Calculated properties

2H-MoTe2 [P63/mmc], sheet, 2 layers
functional: HSE06@PBE
theoretical minimum direct band gap: 1.464 eV
lab value: bulk MoTe2 (P63/mmc): smallest direct gap = 1.03 eV (room-temperature photoluminescence)

2H-tungsten ditelluride [P63/mmc], nanosheet, 1-layer slab
functional: r2SCAN+rVV10
conduction band minimum below the vacuum level: 3.75 eV

In2Ga2Se3Te [R3m], neutral Te-on-Se antisite (site 3 of 3), 32-atom cell
functional: PBE+D3
theoretical energy gap between occupied and unoccupied states: 0.183 eV

L10 NiPt, (110) surface plane, film thickness 5.8 Å
functional: PBE
work function Φ: 5.27 eV

Al5As5InP [Cm], neutral As vacancy defect (Vac_As) (site 5 of 5), 36-atom supercell
functional: r2SCAN
net spin magnetic moment per cell: 0.994 μ_B
largest local magnetic moment (spin contribution): 0.090 μ_B

TaN, (11-20) film, about 9 Å thick, with Nb for the outermost Ta
functional: PBEsol
mean nearest-neighbour (NN) spacing: 2.147 angstrom
vertical height h between the lowest and highest atoms: 7.159 angstrom
nearest-neighbour distance from a substitution site to the rest of the slab: 2.056 angstrom

N3Nb4Ta2 [C2/m]
functional: PET-OMAD-S (machine-learned potential)
vt (polycrystal): 3.178 km s⁻¹
elastic-constant Debye temperature TD: 447.6 K

alpha-arsenic, nanosheet, 4L
functional: MACE-MPA-0+D3(BJ) (machine-learned potential)
cleavage energy Ecl: 0.75 J/m²